Calculated properties

At the rev-vdW-DF2 level, Pb3S2I2 (C2/m) shows a volume per atom of 35 Å3/atom.
According to r2SCAN, iron trifluoride (FeF3) (Cmmm) has a volume per atom of 15 Å3/atom. Experiment gives FeF3 (R-3c) a volume of 12.98 Å³/atom (diffraction).
According to r2SCAN, Sc5As3P (Cmcm) has a volume per atom of 21 Å3/atom.
According to r2SCAN, MgPH2Cl (Pmm2) has a volume per atom of 20 Å3/atom.
According to r2SCAN, Li2Mn4Au3 (C2) has a volume per atom of 15 Å3/atom.
According to r²SCAN+rVV10, ordered Cs0.75Rb0.25I (Pm-3m) has a volume per atom of 55 Å3/atom.
At the r2SCAN level, Cs5CoCl4F4 (Pm) shows a volume per atom of 30 Å3/atom.
At the r²SCAN+U+rVV10 level, Mn2O3 (Cc) shows a volume per atom of 10 Å3/atom. In experiments on Mn2O3 (Ia-3), the volume is 10.48 Å³/atom (diffraction).
At the r2SCAN level, LiMg2AlGe2 (P-4m2) shows a volume per atom of 20 Å3/atom.
According to r²SCAN+U, Cr5F12 (C2/m) has a volume per atom of 15 Å3/atom.
According to r2SCAN, ditantalum nitride (Ta2N) (P-3m1) has a volume per atom of 13 Å3/atom.
According to r2SCAN, Cs2PdF7 (I4/mmm) has a volume per atom of 19 Å3/atom.
At the r2SCAN level, SiBN2 (P2_1/c) shows a volume per atom of 11 Å3/atom.
At the r2SCAN level, Ti6OsAs2 (P-62m) shows a volume per atom of 16 Å3/atom.
According to r2SCAN, Sc3BC4 (Immm) has a volume per atom of 10 Å3/atom.
According to r²SCAN+rVV10, Pr5Th3S6 (R-3m) (without spin polarization) has a volume per atom of 27 Å3/atom.
At the r²SCAN+D4 level, C12N8S2 (Cmcm) shows a volume per atom of 15 Å3/atom.
According to PBE, potassium trifluoroargentate(II) (KAgF3) (Pnma) has a volume per atom of 17 Å3/atom. In the lab, it shows a volume of 16.09 Å³/atom (293 K, diffraction).
According to r2SCAN, CeAlGe (I4_1md) has a volume per atom of 23 Å3/atom.
At the r2SCAN level, NaGdSiS4 (Pnma) shows a volume per atom of 24 Å3/atom.
According to r2SCAN, Cr2Fe3Ge2 (R3m) has a volume per atom of 13 Å3/atom.
According to r²SCAN+U+rVV10, Cs2MnI6 (Fm-3m) has a volume per atom of 40 Å3/atom.
According to PBE, MnFeIrPt (P4mm) has a volume per atom of 14 Å3/atom.
At the r2SCAN level, Li2Sr3Ni5N4 (Immm) shows a volume per atom of 16 Å3/atom.